{"compound": "KClF6", "space_group": "R-3", "method": "r2SCAN", "remark": "without LO-TO splitting", "ω_max(Γ) [cm-1]": 572}
{"compound": "monoclinic BiAs3Se6", "space_group": "P21/m", "method": "r2SCAN+rVV10", "remark": "without LO-TO splitting", "ω_max(Γ) [cm-1]": 257}
{"compound": "wurtzite magnesium telluride", "method": "r2SCAN+rVV10", "remark": "without LO-TO splitting", "ω_max(Γ) [cm-1]": 268}
{"compound": "orthorhombic barium peroxide", "space_group": "Pnma", "method": "r2SCAN", "remark": "without LO-TO splitting", "ω_max(Γ) [cm-1]": 931, "measured": "BaO2 (I4/mmm): highest zone-centre phonon = 843 cm⁻¹ (powder, Raman)"}
{"compound": "tetragonal Mn2ZrS4", "space_group": "P4122", "method": "r2SCAN", "remark": "without LO-TO splitting", "ω_max(Γ) [cm-1]": 367}
{"compound": "tetragonal tungsten bronze K2LaTa5O15", "method": "r2SCAN", "remark": "has imaginary modes; without LO-TO splitting", "ω_max(Γ) [cm-1]": 951}
{"compound": "trigonal Cs3As2Cl9", "space_group": "P-3m1", "method": "r2SCAN+rVV10", "remark": "without LO-TO splitting", "ω_max(Γ) [cm-1]": 319}
{"compound": "cubic In7RhGeO8", "space_group": "F-43m", "method": "r2SCAN", "remark": "without LO-TO splitting", "ω_max(Γ) [cm-1]": 712}
{"compound": "monoclinic Bi(HSeO3)(SeO3)", "space_group": "Cc", "method": "r2SCAN+rVV10", "remark": "without LO-TO splitting", "ω_max(Γ) [cm-1]": 3178}
{"compound": "lithiotantite (LiTa3O8)", "method": "r2SCAN", "remark": "without LO-TO splitting", "ω_max(Γ) [cm-1]": 925}
{"compound": "monoclinic Ag2CdSiTeS3", "space_group": "Cm", "method": "r2SCAN", "remark": "without LO-TO splitting", "ω_max(Γ) [cm-1]": 499}
{"compound": "NiNb2O6", "space_group": "Pbcn", "method": "PBEsol+U", "remark": "without LO-TO splitting", "ω_max(Γ) [cm-1]": 868, "measured": "highest zone-centre phonon = 882 cm⁻¹ (columbite, orthorhombic, powder, 300 K, micro-Raman)"}
{"compound": "As2O3", "space_group": "P21", "method": "r2SCAN+rVV10", "remark": "without LO-TO splitting", "ω_max(Γ) [cm-1]": 836, "measured": "As2O3 (P21/c): highest zone-centre phonon = 814 cm⁻¹ (Raman)"}
{"compound": "monoclinic copper aluminum ditelluride", "space_group": "Pm", "method": "r2SCAN+rVV10", "remark": "without LO-TO splitting", "ω_max(Γ) [cm-1]": 351}
{"compound": "EuSn", "space_group": "Cmcm", "method": "r2SCAN", "remark": "without LO-TO splitting", "ω_max(Γ) [cm-1]": 153}
{"compound": "monoclinic Ge5Si11", "space_group": "Cm", "method": "r2SCAN", "remark": "without LO-TO splitting", "ω_max(Γ) [cm-1]": 501}
{"compound": "tetragonal calcium hexafluorophosphate", "space_group": "P-4m2", "method": "r2SCAN+rVV10", "remark": "has imaginary modes; without LO-TO splitting", "ω_max(Γ) [cm-1]": 932}
{"compound": "CoAsS", "space_group": "P213", "method": "r2SCAN", "remark": "without LO-TO splitting", "ω_max(Γ) [cm-1]": 400}
{"compound": "orthorhombic GaCrS3", "space_group": "Pnma", "method": "r2SCAN", "remark": "without LO-TO splitting", "ω_max(Γ) [cm-1]": 406}
{"compound": "trigonal Cu2Pt(NH3)2(CN)6", "space_group": "P-3m1", "method": "r2SCAN+rVV10", "remark": "without LO-TO splitting", "ω_max(Γ) [cm-1]": 3561}
{"compound": "triclinic AgRh2F12", "space_group": "P-1", "method": "r2SCAN+rVV10", "remark": "without LO-TO splitting", "ω_max(Γ) [cm-1]": 707}
{"compound": "monoclinic RbSbO2", "space_group": "C2/c", "method": "r2SCAN", "remark": "without LO-TO splitting", "ω_max(Γ) [cm-1]": 620}
{"compound": "cubic K2Pt", "space_group": "Fm-3m", "method": "r2SCAN", "remark": "without LO-TO splitting", "ω_max(Γ) [cm-1]": 119}
{"compound": "ZnGa2S4", "space_group": "P-42m", "method": "r2SCAN", "remark": "without LO-TO splitting", "ω_max(Γ) [cm-1]": 354}